With r²SCAN, we obtain for tetragonal ScTiZn (No. 129) a resistivity from phonons at 300 K (in the basal plane) of 42.38 μΩ cm, a resistivity from phonons at 300 K (along c) of 121.9 μΩ cm, an electron-phonon coupling constant λ of 0.332 and an electrons' mean free path at 300 K of 3.583 nm.

Calculations on BaPd2Sb (R-3m) with r²SCAN yield a resistivity from phonons at 300 K (in the basal plane) of 21.55 μΩ cm, a resistivity from phonons at 300 K (along c) of 896.4 μΩ cm, an electron-phonon coupling constant λ of 0.460 and an electrons' mean free path at 300 K of 6.221 nm.

With GGA-PBEsol, we obtain for tetragonal NbPd₆Ga (No. 123) (at the lattice parameters of NbNi₆Ga) a resistivity from phonons at 300 K (in the basal plane) of 11.83 μΩ cm, a resistivity from phonons at 300 K (along c) of 11.05 μΩ cm, an electron-phonon coupling constant λ of 0.078 and an electrons' mean free path at 300 K of 34.12 nm.

Calculations on hexagonal Cu₆AuAl (No. 187) with r²SCAN yield a resistivity from phonons at 300 K (in the basal plane) of 5.521 μΩ cm, a resistivity from phonons at 300 K (along c) of 3.918 μΩ cm, an electron-phonon coupling constant λ of 0.199 and an electrons' mean free path at 300 K of 22.32 nm.

Calculations on tetragonal ordered Ta₂W₀.₅Mo₀.₅ (No. 123) with r²SCAN yield a resistivity from phonons at 300 K (in the basal plane) of 10.82 μΩ cm, a resistivity from phonons at 300 K (along c) of 21.87 μΩ cm, an electron-phonon coupling constant λ of 0.736 and an electrons' mean free path at 300 K of 6.467 nm.

Calculations on tetragonal AuPdSn (No. 129) with r²SCAN yield a resistivity from phonons at 300 K (in the basal plane) of 14.54 μΩ cm, a resistivity from phonons at 300 K (along c) of 11.61 μΩ cm, an electron-phonon coupling constant λ of 0.482 and an electrons' mean free path at 300 K of 8.223 nm.

With GGA-PBEsol, we obtain for tetragonal Sc₃Ru₂Si (No. 123) (at the lattice parameters of Sc₃Ru₂Ga) a resistivity from phonons at 300 K (in the basal plane) of 7.300 μΩ cm, a resistivity from phonons at 300 K (along c) of 20.91 μΩ cm, an electron-phonon coupling constant λ of 0.206 and an electrons' mean free path at 300 K of 16.59 nm.

With r²SCAN, we obtain for tetragonal CaSc₂AlO (No. 123) a resistivity from phonons at 300 K (in the basal plane) of 30.29 μΩ cm, a resistivity from phonons at 300 K (along c) of 37.79 μΩ cm, an electron-phonon coupling constant λ of 0.242 and an electrons' mean free path at 300 K of 6.881 nm.

Calculations on rhombohedral Ca₂Pd₃Cu (No. 166) (at the lattice parameters of Ca₂Pd₃Ag) with GGA-PBEsol yield a resistivity from phonons at 300 K (in the basal plane) of 13.96 μΩ cm, a resistivity from phonons at 300 K (along c) of 9.841 μΩ cm, an electron-phonon coupling constant λ of 0.180 and an electrons' mean free path at 300 K of 13.50 nm.

With r²SCAN, we obtain for tetragonal CaMgLi (No. 107) a resistivity from phonons at 300 K (in the basal plane) of 14.17 μΩ cm, a resistivity from phonons at 300 K (along c) of 14.56 μΩ cm, an electron-phonon coupling constant λ of 0.310 and an electrons' mean free path at 300 K of 11.06 nm.

With r²SCAN, we obtain for trigonal MgY₂S₃ (No. 164) a resistivity from phonons at 300 K (in the basal plane) of 39.73 μΩ cm, a resistivity from phonons at 300 K (along c) of 515.5 μΩ cm, an electron-phonon coupling constant λ of 0.666 and an electrons' mean free path at 300 K of 5.296 nm.

With r²SCAN, we obtain for tetragonal Zr₄PtGa (No. 97) a resistivity from phonons at 300 K (in the basal plane) of 227.7 μΩ cm, a resistivity from phonons at 300 K (along c) of 49.12 μΩ cm, an electron-phonon coupling constant λ of 0.658 and an electrons' mean free path at 300 K of 1.994 nm.

Calculations on LaAu2ZnAl2 (P-3m1) with r²SCAN yield a resistivity from phonons at 300 K (in the basal plane) of 26.89 μΩ cm, a resistivity from phonons at 300 K (along c) of 89.33 μΩ cm, an electron-phonon coupling constant λ of 0.935 and an electrons' mean free path at 300 K of 4.410 nm.

With r²SCAN, we obtain for tetragonal Ti₄IrRh (No. 123) a resistivity from phonons at 300 K (in the basal plane) of 8.739 μΩ cm, a resistivity from phonons at 300 K (along c) of 17.65 μΩ cm, an electron-phonon coupling constant λ of 0.152 and an electrons' mean free path at 300 K of 15.90 nm.

With r²SCAN, we obtain for Cd2PtAg (P4/mmm) a resistivity from phonons at 300 K (in the basal plane) of 6.773 μΩ cm, a resistivity from phonons at 300 K (along c) of 4.740 μΩ cm, an electron-phonon coupling constant λ of 0.240 and an electrons' mean free path at 300 K of 22.21 nm.

With r²SCAN, we obtain for L11 PdAg a resistivity from phonons at 300 K (in the basal plane) of 3.381 μΩ cm, a resistivity from phonons at 300 K (along c) of 2.193 μΩ cm, an electron-phonon coupling constant λ of 0.135 and an electrons' mean free path at 300 K of 46.44 nm.

With r²SCAN, we obtain for rhombohedral ZnAu (No. 166) ((4,4) superlattice) a resistivity from phonons at 300 K (in the basal plane) of 8.531 μΩ cm, a resistivity from phonons at 300 K (along c) of 14.83 μΩ cm, an electron-phonon coupling constant λ of 0.643 and an electrons' mean free path at 300 K of 10.57 nm. In experiments on ZnAu (Pm-3m), the resistivity is 7.9 μΩ cm (298 K).

Calculations on rutile iridium(IV) oxide with GGA-PBEsol yield a resistivity from phonons at 300 K (in the basal plane) of 6.901 μΩ cm, a resistivity from phonons at 300 K (along c) of 11.12 μΩ cm, an electron-phonon coupling constant λ of 0.155 and an electrons' mean free path at 300 K of 16.45 nm. In experiments on it, the resistivity is 28 μΩ cm (rutile, single crystal, in the basal plane, 300 K, resistivity) and the resistivity is 49 μΩ cm (rutile, single crystal, along c, 300 K, resistivity).

Calculations on TaTiCN (P-6m2) (on the lattice of TaWCN) with GGA-PBEsol (remark: doubtful) yield a resistivity from phonons at 300 K (in the basal plane) of 65.06 μΩ cm, a resistivity from phonons at 300 K (along c) of 218.2 μΩ cm, an electron-phonon coupling constant λ of 1.110 and an electrons' mean free path at 300 K of 1.406 nm.

With r²SCAN, we obtain for tetragonal Pt₂CuZn (No. 139) a resistivity from phonons at 300 K (in the basal plane) of 4.042 μΩ cm, a resistivity from phonons at 300 K (along c) of 3.319 μΩ cm, an electron-phonon coupling constant λ of 0.176 and an electrons' mean free path at 300 K of 25.61 nm.

With r²SCAN, we obtain for NiZnGe (P4/nmm) a resistivity from phonons at 300 K (in the basal plane) of 15.28 μΩ cm, a resistivity from phonons at 300 K (along c) of 14.28 μΩ cm, an electron-phonon coupling constant λ of 0.461 and an electrons' mean free path at 300 K of 6.505 nm.

With r²SCAN, we obtain for hexagonal TaWIr₆ (No. 187) a resistivity from phonons at 300 K (in the basal plane) of 16.80 μΩ cm, a resistivity from phonons at 300 K (along c) of 11.55 μΩ cm, an electron-phonon coupling constant λ of 0.285 and an electrons' mean free path at 300 K of 11.59 nm.

Calculations on tetragonal Sc₃Al (No. 139) (at the lattice parameters of Sc₃Ga) with GGA-PBEsol yield a resistivity from phonons at 300 K (in the basal plane) of 64.09 μΩ cm, a resistivity from phonons at 300 K (along c) of 37.27 μΩ cm, an electron-phonon coupling constant λ of 0.344 and an electrons' mean free path at 300 K of 3.650 nm.

With r²SCAN, we obtain for hexagonal TiNbAl (No. 194) a resistivity from phonons at 300 K (in the basal plane) of 32.42 μΩ cm, a resistivity from phonons at 300 K (along c) of 20.55 μΩ cm, an electron-phonon coupling constant λ of 0.241 and an electrons' mean free path at 300 K of 8.243 nm.

With r²SCAN, we obtain for tetragonal ZrTiZn₂Si₄ (No. 99) (at the lattice parameters of ZrTiCu₂Si₄) a resistivity from phonons at 300 K (in the basal plane) of 34.22 μΩ cm, a resistivity from phonons at 300 K (along c) of 92.59 μΩ cm, an electron-phonon coupling constant λ of 0.315 and an electrons' mean free path at 300 K of 7.378 nm.

Calculations on tetragonal YRu₂Ga₂B (No. 123) with r²SCAN yield a resistivity from phonons at 300 K (in the basal plane) of 25.51 μΩ cm, a resistivity from phonons at 300 K (along c) of 26.36 μΩ cm, an electron-phonon coupling constant λ of 0.247 and an electrons' mean free path at 300 K of 9.681 nm.

With r²SCAN, we obtain for tetragonal ZrTiSi (No. 129) a resistivity from phonons at 300 K (in the basal plane) of 30.78 μΩ cm, a resistivity from phonons at 300 K (along c) of 87.04 μΩ cm, an electron-phonon coupling constant λ of 0.453 and an electrons' mean free path at 300 K of 3.363 nm.

With r²SCAN, we obtain for rhombohedral Hf₂MoAl₃ (No. 166) a resistivity from phonons at 300 K (in the basal plane) of 49.47 μΩ cm, a resistivity from phonons at 300 K (along c) of 22.71 μΩ cm, an electron-phonon coupling constant λ of 0.432 and an electrons' mean free path at 300 K of 4.394 nm.

Calculations on In3P2As (P-3m1) with r²SCAN yield a resistivity from phonons at 300 K (in the basal plane) of 44.26 μΩ cm, a resistivity from phonons at 300 K (along c) of 45.88 μΩ cm, an electron-phonon coupling constant λ of 1.087 and an electrons' mean free path at 300 K of 2.852 nm.

Calculations on tetragonal ScTi₂Ga₄ (No. 139) with r²SCAN yield a resistivity from phonons at 300 K (in the basal plane) of 42.62 μΩ cm, a resistivity from phonons at 300 K (along c) of 23.00 μΩ cm, an electron-phonon coupling constant λ of 0.396 and an electrons' mean free path at 300 K of 4.720 nm.

Calculations on tetragonal Ti₃Zn₂Si (No. 123) with r²SCAN yield a resistivity from phonons at 300 K (in the basal plane) of 20.54 μΩ cm, a resistivity from phonons at 300 K (along c) of 83.98 μΩ cm, an electron-phonon coupling constant λ of 0.425 and an electrons' mean free path at 300 K of 4.517 nm.

With r²SCAN, we obtain for tetragonal Ru₂CuNi (No. 99) a resistivity from phonons at 300 K (in the basal plane) of 15.46 μΩ cm, a resistivity from phonons at 300 K (along c) of 21.63 μΩ cm, an electron-phonon coupling constant λ of 0.535 and an electrons' mean free path at 300 K of 4.078 nm.